Within PET-OMAD-S (machine-learned potential), cubic Cd2 Ir1 [Fm-3m, cubic] (using the IrIn<sub>2</sub> cell parameters) is found to have a lowest optical phonon at the zone centre (negative if imaginary) of 128.7 cm⁻¹.
rhombohedral Na2 O6 Si1 Te1 [R3, rhombohedral] was studied in r²SCAN, where its lattice constant a equals 4.982 Å, its lattice constant c equals 15.87 Å, its density equals 4.348 g/cm³ and its mean distance to the nearest neighbour equals 1.911 Å.
Within EAM (force field), trigonal Al3 Cu1 Mo4 [P3m1, trigonal] is found to have an elastic constant C44 of 18.80 GPa, a Poisson's ratio (Hill average) of 0.370, a longitudinal speed of sound in a polycrystal of 4.433 km/s, a transverse speed of sound in a polycrystal of 2.015 km/s and an elastic Debye temperature of 264.8 K.
Within HSE, dolomite-type SrMgC<sub>2</sub>O<sub>6</sub> is found to have a theoretical band gap of 7.1 eV.
tetragonal Ta5 V1 [P4/mmm, tetragonal] was studied in LDA, where its volume equals 17 Å³/atom.
Ti2W3 [R-3m] (+1% biaxial strain in the (0001) plane) was studied in GGA-PBEsol, where its lowest optical phonon at the zone centre (negative if imaginary) equals 145.0 cm⁻¹.
Within SevenNet-0 (machine-learned potential), rhombohedral O8 P1 Sr3 V1 [R3m, rhombohedral] is found to have a bulk modulus of 77 GPa.
Within r²SCAN, Cd3HgSSe3 [Amm2] is found to have a hole mass (harmonic mean over directions) of 0.169 m_e.
In the lab, ZnSe (F-43m) shows a volume of 22.55 Å³/atom (diffraction). Within Stillinger-Weber (force field), sphalerite ZnSe is found to have a volume of 23 Å³/atom.
ZnYPd2 [P4/mmm] was studied in LDA, where its volume equals 17 Å³/atom.
tetragonal Ni2 Pt1 Sc3 [P4/mmm, tetragonal] was studied in GGA-PBEsol, where its density of states within about 0.2 eV of the Fermi level equals 0.605 states/eV per atom, its Drude plasma energy (mean over directions) equals 6.322 eV, its Drude plasma energy (in the basal plane) equals 6.400 eV, its Drude plasma energy (along c) equals 6.162 eV, its resistivity times mean free path, ρλ (mean over directions) equals 7.699 10⁻¹⁶ Ω m² and its resistivity times mean free path, ρλ (in the basal plane) equals 7.473 10⁻¹⁶ Ω m².
tetragonal Al1 Ti1 Zn2 [P4/mmm, tetragonal] was studied in HSE, where its elastic constant C13 equals 66.21 GPa, its elastic constant C33 equals 184.7 GPa, its elastic constant C44 equals 87.65 GPa, its Poisson's ratio (Hill average) equals 0.214, its longitudinal speed of sound in a polycrystal equals 6.112 km/s and its transverse speed of sound in a polycrystal equals 3.688 km/s.